MgHf2C [P6_3/mmc, hexagonal] by SCAN → volume 18 Å³/atom
ε-FeSi-type NiSi by revTPSS → volume 11 Å³/atom; vs experimental value: NiSi (Pnma): volume = 12.10 Å³/atom (diffraction)
B20 CoSi by r²SCAN → volume 11 Å³/atom
Ag3InGa2O6 [C2/m] by HSE06 → volume 13 Å³/atom
ordered Sn0.125Si0.875 [Pmm2, orthorhombic], at 1 GPa by PET-OMat-S (machine-learned potential) → volume 22 Å³/atom
InGa4P2As3 [I-4m2] by r²SCAN → volume 23 Å³/atom
Fr2CsRbPt2H4 [Amm2] by r²SCAN → volume 26 Å³/atom
BaZnIn3 [I-4m2] by optB86b-vdW → volume 28 Å³/atom
AsSCl [P2_1/m, monoclinic] by vdW-DF3-opt1 → volume 23 Å³/atom
ordered Zr2PSe1.5S0.5 [Pm, monoclinic] by rVV10 → volume 23 Å³/atom
Mg2BeBN3 [P6_3/mmc, hexagonal] by rSCAN → volume 11 Å³/atom
TaCrC [P3m1, trigonal], +0.75% (11-20) biaxial strain by r²SCAN → volume 12 Å³/atom
KNaCdSnS4 [I-4, tetragonal] by revPBE0+SOC → volume 28 Å³/atom
Zr4PdAu [P4/mmm, tetragonal] by HISS → volume 21 Å³/atom
InAu2AsS4 [P1, triclinic] by PBEsol → volume 24 Å³/atom
AuIn2 [Fm-3m, cubic] by PET-OMAD-S (machine-learned potential) → volume 23 Å³/atom; vs experimental value: volume = 22.91 Å³/atom (diffraction)
V8NiPd [Cmmm, orthorhombic] by PBEsol → volume 13 Å³/atom
MgYRh4 [F-43m, cubic] by r²SCAN → volume 17 Å³/atom
Ca6Ni3PdRh2 [Immm, orthorhombic] by r²SCAN → volume 20 Å³/atom
BeCdZnTe2Se [C2] by r²SCAN → volume 26 Å³/atom
PdSi2 [Fm-3m] by PBEsol → volume 16 Å³/atom
Zr5VN6 [P-3m1, trigonal] by PBEsol (remark: not the ground state; doubtful) → volume 11 Å³/atom
Ti3Nb2Pd [P4/mmm, tetragonal] by HSE06 → volume 17 Å³/atom
Sc3Sn [P6_3/mmc, hexagonal] by LDA → volume 21 Å³/atom